Calculations on a neutral Se-on-S antisite (site 2 of 5) in NbW3S5Se3 [Cm] (24-atom cell) with PBE+D3(BJ) yield an average outward movement of the atoms coordinating the defect site of 0.033 Å and a largest displacement magnitude among host-lattice atoms of 0.045 Å.
Calculations on Al on the Ni site (Al_Ni) in B20 nickel monosilicide [P213] (x_Al = 12.5%) with DFT (r2SCAN) yield a lattice parameter a of 4.565 Å, an average distance from the dopant site to its 7 nearest neighbors of 2.601 Å and a change in average atomic volume of 6.460 %.
Calculations on orthorhombic Rb2PdTe2 [Immm] with DFT (LDA) yield a lattice parameter a of 3.981 Å, a b-axis length of 7.854 Å, a c of 10.45 Å, a ρ_calc of 5.413 g/cc, a ⟨d_NN⟩ of 3.005 Å and a shortest interatomic contact of 2.623 Å.
Calculations on wurtzite zinc selenide(10-10) surface [P63mc] (thickness t = 3.5 Å) with DFT (LDA) yield an E_vac − E_CBM of 3.4 eV. When ZnSe (cubic, F-43m) is measured, the electron affinity is 4.09 eV.
Calculations on Sb on the Ge site (Sb_Ge) (site 1 of 2) in monoclinic SnZrGe2Si2N8 [Pm] (on 1 of 6 sublattice sites) with SevenNet-l3i5 (machine-learned potential) yield a substitution energy E_sub of 1.7 eV.
Calculations on neutral O in an interstitial position (O_i) in tetragonal NbCoSn [I-4m2] ((001) biaxial strain ε = -1.5%, 24-atom cell, relative to the pure elements) with DFT-PBEsol yield an E_form of -0.5 eV.
Calculations on orthorhombic W3Mo(010) surface [Cmmm] (thickness t = 8.9 Å) with DFT-PBE (remark: doubtful: it includes the strain energy of another functional's geometry) yield a surface energy of 3.2 J/m².
With PBEsol+D3(BJ), we obtain for hexagonal cadmium telluride(10-10) surface (thickness t = 12.1 Å) a calculated minimum direct band gap of 1.131 eV. In experiments on CdTe (P63mc), the band gap is 1.47 eV (film, UV-Vis absorption).
With MACE-MPA-0 (machine-learned potential), we obtain for monoclinic ZrNb2Mo3C6 [P2/m] an atomic volume of 11 Å3/atom.
With PET-OMAD-S (machine-learned potential), we obtain for monoclinic YAl3N4 [Cm] an atomic volume of 12 Å3/atom.
With DFT-PBEsol, we obtain for Al5Ga3C2O8 [P1] a ρ_calc of 3.535 g/cc, a ⟨d_NN⟩ of 1.823 Å, a lattice parameter a of 5.222 Å, a b-axis length of 5.226 Å, a c of 9.219 Å and an average distance between Al and its 4 nearest neighbours of 1.842 Å.
Calculations on orthorhombic BaBiO2Cl [Cmcm] with DFT (LDA) yield a lattice parameter a of 5.782 Å, a b-axis length of 12.55 Å, a c of 5.628 Å, a ρ_calc of 6.728 g/cc, a ⟨d_NN⟩ of 2.470 Å and a shortest interatomic contact of 2.176 Å. In the lab, BaBiO2Cl (Cmcm) shows a = 5.88, b = 12.945, c = 5.677 Å (single crystal, single-crystal X-ray diffraction, on the paper's own axes).
Calculations on orthorhombic SnPtSe4(110) surface [Imma] (thickness t = 10.9 Å) with DFT-PBE yield a calculated minimum direct band gap of 0.445 eV.
With DFT-PBEsol, we obtain for a 2D sheet of Bi6Sb2Se11S a mixing enthalpy ΔH_mix with respect to Bi3SbSe6 and Bi3SbS6 in the same 2D structure of 1.781 meV atom⁻¹.
With DFT-PBE, we obtain for a thin film exposing the (111) face of Sc3Al (thickness ≈ 10 Å, Zr substituted for the outermost Sc) a WF of 4.1 eV.
Calculations on B1 titanium carbide(001) surface (thickness t = 6.4 Å) with DFT-PBEsol yield a surface energy of 1.9 J/m². Measurements on TiC (Fm-3m) find a mean surface energy of 1.19 J/m² (polycrystal).
Calculations on tetragonal HfPdBi(110) surface [I4mm] (thickness t = 9.6 Å) with DFT-PBE yield a ⟨d_NN⟩ of 2.808 Å, a distance between the top and bottom atomic planes of the slab of 7.564 Å and a shortest interatomic contact of 2.606 Å.
Calculations on cubic TiW [Pm-3m] with DFT-PBEsol yield a ρ_calc of 12.43 g/cc, a ⟨d_NN⟩ of 2.719 Å, an average distance between W and its 8 nearest neighbours of 2.719 Å and an average distance between Ti and its 8 nearest neighbours of 2.719 Å.
Calculations on rock-salt nickel oxide with DFT (r2SCAN) (remark: not the ground state) yield a largest local spin magnetic moment μ_spin of 1.700 μB. Experimentally, NiO (Fm-3m) has an ordered moment of 1.77 μB (for Ni).
Calculations on monoclinic YAl3P2N2 [Cm] with hybrid DFT (HSE06) yield a calculated VBM–CBM gap of 1.5 eV.
With DFT-PBEsol, we obtain for tetragonal GaSn [I-4m2] a density of states within about 0.4 eV of the Fermi energy of 0.551 states/eV per atom.
With PET-MAD-S 1.6 (machine-learned potential), we obtain for neutral interstitial vanadium in body-centered cubic vanadium (32-atom supercell, referenced to the pure elements) an E_form of 4.0 eV.
Calculations on the (110) face of tetragonal zirconium silicate (ZrSiO4) [I41/amd] (thickness t = 7.0 Å) with HSE06@PBE yield a calculated minimum direct band gap of 6.220 eV.
Calculations on tetragonal Au4Pd2InBi [P4/mmm] with PET-MAD-S 1.6 (machine-learned potential) yield a ΔH_mix relative to Au2PdIn (P4/mmm) and Au2PdBi (P4/mmm) of 13.06 meV atom⁻¹.
With r2SCAN+rVV10, we obtain for triclinic Mg2Zn5CdO8 [P1] a calculated VBM–CBM gap of 1.5 eV.
With DFT-PBEsol, we obtain for tetragonal Sr2ZrMnO6 [P4/mmm] a net magnetization of 0.3 μB/atom.
With DFT-PBE, we obtain for Fe substituting for Sc (site 2 of 3) in InSc3Al2N6 [P3m1] (1 in 9) a total spin magnetic moment of the cell of 5 μB and a largest local spin magnetic moment μ_spin of 3.665 μB.
With MACE-MPA-0 (machine-learned potential), we obtain for rhombohedral MgZnO2(10-10) surface [R-3m] (thickness t = 4.3 Å) a surface energy of 1.8 J/m².
Calculations on cubic gallium phosphide(110) surface (thickness t = 7.7 Å) with DFT-PBEsol yield a surface energy of 0.9 J/m². When it is measured, the surface energy is 0.94 J/m² ((110) face, fracture energy, fracture experiments).
With DFT-PBE, we obtain for Br on the Te site (Br_Te) (next to 6 Bi) in a sheet of GeBi2Te4 (+3% in-plane biaxial strain, 6.25% Br doping) a vertical height h between the lowest and highest atoms of 11.01 Å, an average distance from the dopant site to its 6 nearest neighbors of 3.328 Å and a per-atom area change ΔA/A_0 of 0.000 %.
With SCAN, we obtain for rhombohedral Sc2InAlO6 [R3] an atomic volume of 11 Å3/atom.
With r2SCAN+rVV10, we obtain for a neutral vacancy on the O sublattice (V_O) (site 1 of 4) in monoclinic HZO (HfZrO4) [Pc] (supercell of 24 atoms) a calculated widest band gap in the vicinity of the Fermi level of 3.128 eV and a calculated HOMO-LUMO gap of 0.966 eV.